We ran PBE+D3(BJ) on Sn$_{3}$TiTe$_{8}$ (space group No. 164) and found that its density is 6.764 g/cm³, its mean distance to the nearest neighbour is 2.932 Å, its lattice constant a is 4.030 Å, its lattice constant c is 24.87 Å and its mean distance from the Te site to its 3 nearest neighbours is 2.936 Å.

We ran DFT (PBEsol) on AuCs$_{2}$AsI$_{6}$ (space group No. 123) (P4/mmm ordering, 33% unlike pairs) and found that its density is 5.699 g/cm³ and its mean distance to the nearest neighbour is 3.081 Å.

We ran DFT (PBEsol) on In$_{4}$CuAu$_{3}$ (space group No. 10) and found that its density is 11.01 g/cm³, its mean distance to the nearest neighbour is 2.715 Å, its lattice constant c is 7.465 Å, its β of the conventional cell is 90.36 ° and its mean distance from the In site to its 6 nearest neighbours is 2.794 Å.

We ran DFT (PBEsol) on Sn$_{2}$Ag$_{3}$Cu$_{3}$ (space group No. 6) and found that its density is 9.000 g/cm³, its mean distance to the nearest neighbour is 2.585 Å, its lattice constant a is 6.750 Å, its lattice constant b is 3.019 Å, its lattice constant c is 6.806 Å and its β of the conventional cell is 90.49 °.

We ran DFT (PBE) on ilmenite FeTiO3 (space group R-3) and found that its density is 4.776 g/cm³, its mean distance to the nearest neighbour is 1.939 Å, its lattice constant a is 5.090 Å, its lattice constant c is 14.11 Å and its mean distance from the Ti site to its 6 nearest neighbours is 2.004 Å. As measured, it has a density of 4.7 g/cm³ (ilmenite) and a = 5.093, c = 14.055 Å (ilmenite, 298 K, X-ray diffraction).

We ran rev-vdW-DF2 on Mn$_{2}$PBr (space group No. 160) and found that its density is 4.727 g/cm³, its mean distance to the nearest neighbour is 2.372 Å, its lattice constant a is 3.474 Å, its lattice constant c is 22.25 Å and its mean distance from the P site to its 4 nearest neighbours is 2.281 Å.

We ran DFT (PBE) on HfVN2 (space group Pmma) (Pmm2 order with 67% unlike pairs) and found that its density is 10.26 g/cm³ and its mean distance to the nearest neighbour is 2.181 Å.

When platinum (space group No. 225) is calculated with DFT (PBE), the density is 20.75 g/cm³, the mean distance to the nearest neighbour is 2.806 Å, the lattice constant a is 3.968 Å and the mean distance from the Pt site to its 12 nearest neighbours is 2.806 Å. Experiment gives it a density of 21450 kg/m³ (cubic, 293 K) and a = 3.92 Å (fcc).

We ran r2SCAN meta-GGA on Zr$_{2}$YKO$_{6}$ (space group No. 123) and found that its density is 4.907 g/cm³, its mean distance to the nearest neighbour is 2.205 Å, its lattice constant a is 4.080 Å, its lattice constant c is 8.264 Å and its mean distance from the Zr site to its 6 nearest neighbours is 2.068 Å.

When Sr2PbTiO6 (space group I4/m) is calculated with DFT (PBEsol), the density is 6.633 g/cm³, the mean distance to the nearest neighbour is 2.099 Å, the lattice constant a is 5.659 Å, the lattice constant c is 8.227 Å and the shortest distance from Pb to another atom is 2.150 Å.

We ran DFT (PBEsol) on K4SnP2 (space group R-3m) and found that its density is 2.233 g/cm³, its mean distance to the nearest neighbour is 2.962 Å, its lattice constant a is 5.647 Å, its lattice constant c is 27.23 Å and its mean distance from the Sn site to its 2 nearest neighbours is 2.489 Å.

When PtMo3Se5Te3 (space group P3m1) is calculated with rev-vdW-DF2, the density is 7.829 g/cm³, the mean distance to the nearest neighbour is 2.600 Å, the lattice constant a is 3.410 Å, the lattice constant c is 26.55 Å and the mean distance from the Pt site to its 6 nearest neighbours is 2.656 Å.

We ran rVV10 on GeSnSe$_{2}$Te (space group No. 160) and found that its density is 5.731 g/cm³, its mean distance to the nearest neighbour is 2.826 Å, its lattice constant a is 4.066 Å, its lattice constant c is 28.96 Å and its mean distance from the Ge site to its 3 nearest neighbours is 2.696 Å.

We ran DFT (PBEsol) on B2 CoFe (space group Pm-3m) and found that its density is 8.701 g/cm³, its mean distance to the nearest neighbour is 2.423 Å, its lattice constant a is 2.798 Å and its mean distance from the Fe site to its 8 nearest neighbours is 2.423 Å. Experimentally, it has a density of 8.23 g/cm³ (wairauite, calculated from X-ray cell) and a = 2.855 Å (CsCl type (B2)).

When Al$_{2}$GaNSb$_{2}$ (space group No. 156) is calculated with DFT (PBE), the density is 4.567 g/cm³, the mean distance to the nearest neighbour is 2.333 Å, the lattice constant a is 3.976 Å, the lattice constant c is 10.12 Å and the mean distance from the Sb site to its 4 nearest neighbours is 2.614 Å.

When elpasolite (dipotassium sodium hexafluoroaluminate) ((110) biaxial strain, ε = +2%) is calculated with DFT (PBEsol), the density is 2.928 g/cm³, the mean distance to the nearest neighbour is 2.071 Å, the shortest distance from K to its first shell of neighbours is 2.842 Å, the longest distance from K to its first shell of neighbours is 2.937 Å and the strain normal to the (110) plane is -1.310 %. In the lab, unstrained K2NaAlF6 (elpasolite, Fm-3m) shows a density of 2.99 g/cm³ (given as specific gravity).

We ran DFT (PBE) on V4W4SnSi3 (space group P-43m) and found that its density is 8.777 g/cm³, its mean distance to the nearest neighbour is 2.559 Å, its lattice constant a is 6.001 Å and its mean distance from the W site to its 8 nearest neighbours is 2.600 Å.

When Ni$_{2}$ReSi (space group No. 225) is calculated with DFT (PBEsol), the density is 11.64 g/cm³, the mean distance to the nearest neighbour is 2.486 Å, the lattice constant a is 5.741 Å and the mean distance from the Re site to its 8 nearest neighbours is 2.486 Å.

When bismuth scandate (space group No. 99) is calculated with DFT (PBE), the density is 6.710 g/cm³, the mean distance to the nearest neighbour is 2.074 Å, the lattice constant a is 3.849 Å, the lattice constant c is 5.045 Å and the shortest distance from Bi to another atom is 2.336 Å.

We ran DFT (PBEsol) on NbZr (space group No. 11) and found that its density is 7.778 g/cm³, its mean distance to the nearest neighbour is 2.825 Å, its lattice constant a is 3.021 Å, its lattice constant b is 4.602 Å, its lattice constant c is 5.773 Å and its β of the conventional cell is 101.6 °.

We ran DFT (PBE) on AlScSb$_{2}$ (space group No. 156) and found that its density is 3.940 g/cm³, its mean distance to the nearest neighbour is 2.739 Å, its lattice constant a is 4.489 Å, its lattice constant c is 7.618 Å and its mean distance from the Sb site to its 4 nearest neighbours is 2.787 Å.

When V$_{2}$Nd$_{2}$O$_{7}$ (space group No. 227) ((001) biaxial strain, ε = +1.5%) is calculated with DFT (PBEsol), the density is 6.365 g/cm³, the mean distance to the nearest neighbour is 2.013 Å, the shortest distance from Nd to its first shell of neighbours is 2.200 Å, the longest distance from Nd to its first shell of neighbours is 2.200 Å and the strain normal to the (001) plane is -1.347 %.

When ordered Mg$_{0.5}$Cd$_{0.5}$Se (space group No. 38) is calculated with DFT (PBEsol), the density is 4.503 g/cm³, the mean distance to the nearest neighbour is 2.589 Å, the lattice constant a is 8.504 Å, the lattice constant b is 8.504 Å and the lattice constant c is 12.02 Å.

When hexagonal silver(I) oxide is calculated with DFT (PBE), the density is 8.730 g/cm³, the mean distance to the nearest neighbour is 2.339 Å, the lattice constant a is 3.195 Å, the lattice constant c is 4.985 Å and the mean distance from the O site to its 6 nearest neighbours is 2.339 Å. As measured, it has a = 3.072, c = 4.941 Å (anti-CdI2 type, high-temperature/high-pressure form). As measured, Ag2O (cubic, Pn-3m) has a density of 7.2 g/cm³ (298 K).

We ran DFT (PBE) on L12 ScAl3 (space group Pm-3m) (-0.75% biaxial strain in the (001) plane) and found that its density is 3.055 g/cm³, its mean distance to the nearest neighbour is 2.882 Å, its shortest distance from Sc to its first shell of neighbours is 2.882 Å, its longest distance from Sc to its first shell of neighbours is 2.898 Å and its strain normal to the (001) plane is 0.356 %. When unstrained ScAl3 (Pm-3m) is measured, the density is 3.032 g/cm³ (X-ray density).

When Ni$_{5}$RhFe$_{2}$ (space group No. 47) is calculated with DFT (PBE), the density is 9.062 g/cm³, the mean distance to the nearest neighbour is 2.512 Å, the lattice constant a is 3.585 Å, the lattice constant b is 3.630 Å, the lattice constant c is 7.154 Å and the mean distance from the Rh site to its 12 nearest neighbours is 2.566 Å.

When SnHg$_{2}$BaO$_{5}$ (space group No. 156) is calculated with r2SCAN+D3(BJ), the density is 9.430 g/cm³, the mean distance to the nearest neighbour is 2.355 Å, the lattice constant a is 3.524 Å, the lattice constant c is 12.07 Å and the mean distance from the Ba site to its 6 nearest neighbours is 2.657 Å.

We ran PBE+D3(BJ) on ScNbPS2 (space group R3m) and found that its density is 4.165 g/cm³, its mean distance to the nearest neighbour is 2.484 Å, its lattice constant a is 3.503 Å, its lattice constant c is 26.23 Å and its mean distance from the S site to its 3 nearest neighbours is 2.474 Å.

When cristobalite-type boron arsenate (space group No. 82) is calculated with DFT (PBEsol), the density is 3.570 g/cm³, the mean distance to the nearest neighbour is 1.513 Å, the lattice constant a is 4.523 Å, the lattice constant c is 6.809 Å and the mean distance from the B site to its 4 nearest neighbours is 1.473 Å. As measured, BAsO4 (I-4) has a density of 3.64 g/cm³ (tetragonal, 298 K) and a = 4.467, c = 6.79 Å (tetragonal).

When cubic SrTiO3 (space group Pm-3m) (-1.2% uniaxial strain along [110]) is calculated with DFT (PBEsol), the density is 5.184 g/cm³, the mean distance to the nearest neighbour is 2.099 Å, the shortest distance from Sr to its first shell of neighbours is 2.722 Å, the longest distance from Sr to its first shell of neighbours is 2.764 Å and the mean transverse strain is 0.301 %. Experiment gives unstrained SrTiO3 (Pm-3m) a density of 5.11 g/cm³ (theoretical full density).

We ran DFT (PBE) on Sr2BiTaO6 (space group I4/m) and found that its density is 7.261 g/cm³, its mean distance to the nearest neighbour is 2.156 Å, its lattice constant a is 5.922 Å, its lattice constant c is 8.621 Å and its mean distance from the Ta site to its 6 nearest neighbours is 2.001 Å.

We ran DFT (PBEsol) on InCu (space group No. 221) and found that its density is 8.812 g/cm³, its mean distance to the nearest neighbour is 2.795 Å, its lattice constant a is 3.227 Å and its shortest distance from Cu to another atom is 2.795 Å.